- intermetallic NbCu2CoAl2 (No. 51): r²SCAN volume 13.0 Å³ per atom
- Pb4GaTaO8 (Cmmm), at 4 GPa: GGA-PBEsol volume 13.8 Å³ per atom
- Pb3CdSe4 (lead cadmium selenide) (No. 123), (100)-plane biaxial strain: +2%: GGA-PBEsol volume 27.7 Å³ per atom
- C7H6IN3O4S2 (No. 1): r²SCAN+D3(BJ)-ATM volume 11.8 Å³ per atom
- ordered Mg1.5Cd0.5Hf2Ni3 (No. 6): rVV10 volume 17.0 Å³ per atom
- Ba2WGaO6 (barium tungsten gallium oxide) (No. 225): optPBE-vdW volume 13.3 Å³ per atom
- intermetallic Y5CoPd4 (No. 123): r²SCAN volume 21.1 Å³ per atom
- BaTl2Se2O8 (No. 166): PET-OMAD-S (machine-learned potential) volume 16.8 Å³ per atom
- KCN (R3m): r²SCAN volume 19.2 Å³ per atom
- Mg2Cd2HgTe5 (Cm), -2% biaxial strain in the (001) plane: PET-MAD-S 1.6 (machine-learned potential) volume 34.0 Å³ per atom
- ScVCr2O6 (scandium vanadium chromium oxide) (No. 146): GGA-PBEsol (remark: not the ground state) volume 10.1 Å³ per atom
- cotunnite HfO2 (Pnma), +3% biaxial strain in the (001) plane: SevenNet-0 (machine-learned potential) volume 10.5 Å³ per atom [measured: unstrained HfO2 (P21/c): volume = 11.53 Å³/atom (diffraction)]
- Y2Nb3FeGe4 (C222): GGA-PBEsol volume 18.4 Å³ per atom
- intermetallic Y3Co2In3 (No. 189): HSE volume 21.7 Å³ per atom
- Pb5S2Se2Te (C2/m): GGA-PBEsol volume 28.4 Å³ per atom
- C14H14N4O4 (No. 2), under an applied pressure of 2 GPa: rVV10 volume 8.4 Å³ per atom [measured: C14H14N4O4 (P-1) at ambient pressure: volume = 9.93 Å³/atom (298 K, diffraction)]